DFT results

Within r²SCAN, Co3Ir (space group Imm2) is found to have a least unscreened plasma energy over polarisations of 4.72 eV and a lowest plasmon of 21.47 eV.

The 197Au Mössbauer spectrum of La2AuS4 (space group P21/c) was studied in r²SCAN, where its quadrupole splitting (Au) equals -4.20 mm/s, its field gradient Vzz (Au) equals -34.9 ×10²¹ V/m² and its field gradient's asymmetry (Au) equals 0.93.

Within r2SCAN+SOC, V2MnRh9 (space group P4/mmm) is found to have an orbital moments (spins along c, Mn) of 0.019 μB and an orbital moments (spins along a, Mn) of 0.020 μB.

Within r2SCAN+SOC, silver permanganate (space group P2_1/c) (remark: The undoped crystal's own electrons and holes change the coefficient by 10 μV/K or more up to 10¹⁸ per cm³ at 600 K and up to 10²⁰ at 900 K, and the second set's often at heavier doping and lower temperature too. Those values hang on the gap, and on giving electrons and holes the same relaxation time. r2SCAN usually makes a gap too narrow. HSE06 gives these bands a gap of 1.41 eV) is found to have a undoped carriers of each sign (300 K) of 1.8e+14 per cm³.

Electrons in potassium sulfite (space group P-3m1) was studied in HSE06+SOC, where its Seebeck coefficient at 900 K (doping 1e+18 per cm³) equals -792 μV/K, its Seebeck coefficient at 900 K (doping 1e+19 per cm³) equals -594 μV/K, its Seebeck coefficient at 900 K (doping 1e+20 per cm³) equals -395 μV/K and its Seebeck coefficient at 900 K (doping 1e+21 per cm³) equals -198 μV/K.

Within r²SCAN, MgZrPd2Bi2 (space group I-42d) is found to have a quadrupole coupling size (Zr) of 1.56 MHz and a highest NQR line (Zr) of 0.469 MHz.

Ce2Fe17N3 (space group R-3m) was studied in r2SCAN+SOC, where its magnetic anisotropy constant equals 0.24 MJ/m³ and its magnetic anisotropy energy equals 0.022 meV per magnetic atom.

Within r2SCAN+SOC, CaCoGa2 (space group Cmcm) is found to have a magnetic anisotropy constant of 0.36 MJ/m³ and a magnetic anisotropy energy of 0.16 meV per magnetic atom.

Within r²SCAN, the 197Au Mössbauer spectrum of Pt2Ag3Au2 (space group C2/m) is found to have a quadrupole splitting (Au) of -0.65 mm/s, a field gradient Vzz (Au) of -5.91 ×10²¹ V/m² and a field gradient's asymmetry (Au) of 0.45.

Vanadium substituting for Rh in Sr2RhTaO6 (space group I4/m) (at the chemical potential limit most favorable to the defect) was studied in r2SCAN with HSE06 band edges, where its formation energy with Fermi level at valence band top (charge +2) equals -1.49 eV and its formation energy with Fermi level at valence band top (charge +1) equals -0.27 eV.

Within r2SCAN+SOC, YMnRuP2 (space group I-4m2) is found to have a magnetic anisotropy constant of 0.82 MJ/m³ and a magnetic anisotropy energy of 0.39 meV per magnetic atom.

Holes in CuPtRhS4 (space group Imma) was studied in HSE06+SOC, where its Seebeck coefficient at 300 K (doping 1e+18 per cm³) equals 779 μV/K, its Seebeck coefficient at 300 K (doping 1e+19 per cm³) equals 581 μV/K, its Seebeck coefficient at 300 K (doping 1e+20 per cm³) equals 383 μV/K and its Seebeck coefficient at 300 K (doping 1e+21 per cm³) equals 187 μV/K.

Eu substituting for Sn in ilmenite TiSnO3 was studied in r2SCAN+rVV10 with HSE06 band edges, where its transition level above valence band (+1/0) equals 0.03 eV.

In experiments on LiI (Fm-3m), the highest zone-centre phonon is 144 cm⁻¹ (film, far-infrared transmission). Within AM05, rock-salt lithium iodide (remark: without LO-TO splitting) is found to have a highest zone-center phonon of 134 cm⁻¹.

Cl on O's site in K2UO4 (space group I4/mmm) (site 4e at 0 0 0.15, in the growth that favours it most) was studied in r2SCAN with HSE06 band edges (remark: further charges may be stable), where its formation energy with Fermi level in mid gap equals 0.98 eV.

The 193Ir Mössbauer spectrum of Bi6IrO12 (space group R-3) was studied in r²SCAN, where its quadrupole splitting (Ir) equals 0.69 mm/s, its field gradient Vzz (Ir) equals 4.50 ×10²¹ V/m² and its field gradient's asymmetry (Ir) equals 0.00.